Computed values

As4 B2 Ga3 Sb1 (11-20) surface [R3m], 5.8 Å slab; GGA-PBE; surface energy per unit area: 0.30 J m⁻²
orthorhombic barium chloride (001) surface, 9.4 Å slab; r²SCAN (remark: doubtful); slab thickness d between the centres of the outermost atoms: 7.991 Å
Pb2 S1 Se1 (110) surface [P4/mmm], 6.0 Å slab; HSEsol; VBM depth below vacuum: 4.76 eV
Cl6 Fe1 Sc1 [R3], isolated sheet, 1L; GGA-PBEsol; net spin moment: 0.62 Bohr magnetons per atom
Al1 In1 Pt1 [F-43m], neutral aluminum on the platinum site, 24-atom supercell; revTPSS; near-Fermi-level density of states (DOS, window half-width ≈ 0.4 eV): 0.366 states/eV per atom
Ge2 S1 Se1 [Pmc21]; rev-vdW-DF2; calculated VBM–CBM gap: 0.91 eV; vs experiment: Ge2 S1 Se1 (alloy, Pnma): band gap = 1.28 eV (optical absorption)
Al3PAs2 [P3m1], S substituting for P, 1 in 4; r²SCAN (remark: doubtful); net spin magnetisation per cell: 0.106 μB; largest on-site spin moment: 0.004 μB
β-iron monoboride (001) surface [Pnma], 5.9 Å slab; GGA-PBE; WF: 4.70 eV; vs experiment: FeB (Pnma): work function = 3.6 eV
Mg1 O2 Zn1 (10-10) surface [R-3m], 5.2 Å slab; rev-vdW-DF2 (remark: doubtful: it includes the strain energy of another functional's geometry); surface energy per unit area: 1.85 J m⁻²
C2 Si1 W1 [P63mc], indium-for-silicon substitution, 1 of 8 replaced; PET-OMAD-S (machine-learned potential); substitution energy: 2.61 eV
Ag3 As2 Ca3 P1 [P-62c]; mBJ; calculated VBM–CBM gap: 0.00 eV
ZnSiO3 [Cm], neutral O vacancy (site 1 of 6), 40-atom cell; GGA-PBE (remark: doubtful: the cells may differ in a second way, such as a distortion that only some of them made, so their differences needn't come from the stated change); average nearest-neighbor outward relaxation at the defect site: -0.118 Å; largest host-atom relaxation distance: 0.578 Å
Hf1 Se1 Te1, neutral tellurium-site vacancy in a sheet, +4.8% in-plane biaxial strain, 36-atom supercell, referenced to the pure elements; PET-MAD-S 1.6 (machine-learned potential); E_form: 1.75 eV
Sc4InN5 [I4/mmm], (110) surface, 4.5 Å film; GGA-PBEsol; calculated E_g^dir: 1.083 eV
Al1 As2 In1 (10-10) surface [P-3m1], 13.3 Å slab; LDA; WF: 5.14 eV
S1 Se1 Sn3 Te1 (11-20) surface [P3m1], 8.5 Å slab; r²SCAN; surface energy per unit area: 0.14 J m⁻²
elpasolite Cs2KScCl6 (110) surface, 7.8 Å slab; GGA-PBE; surface energy per unit area: 0.15 J m⁻²
Ge3 Si1 (11-20) surface [R3m], H-capped slab of thickness 5.9 Å; PBEsol+D3(BJ)-ATM; VBM depth below vacuum: 4.54 eV
CrB [Cmcm]; MACE-MPA-0 (machine-learned potential); enthalpy of formation: -0.55 eV/atom; vs experiment: formation enthalpy = -78.9 kJ/mol (orthorhombic, 298 K)
Al1 As2 B3 P2 [R3m], neutral aluminum-site vacancy, 32-site supercell, all Δμ = 0 relative to the elemental phases; PET-OMat-S (machine-learned potential); E_form: 1.69 eV
Hf1 Se6 Ti1 Zr1, indium-for-titanium substitution in a sheet, 1 of 4 replaced; GGA-PBE; WF: 5.56 eV
Al2 O8 Ta1 V1 [Cm], neutral aluminum-site vacancy (site 1 of 2), 36-atom supercell; r²SCAN; net spin magnetisation per cell: 1 μB; largest on-site spin moment: 0.616 μB
orthorhombic PtSi [Pnma], (010) surface, 7.2 Å film; r²SCAN; WF: 4.93 eV; vs experiment: PtSi (Pnma): work function = 5.4 eV (300 K)
hexagonal-diamond Ge [P63/mmc], (11-20) surface, 16.2 Å film, hydrogen-capped; revPBE; calculated E_g^dir: 0.454 eV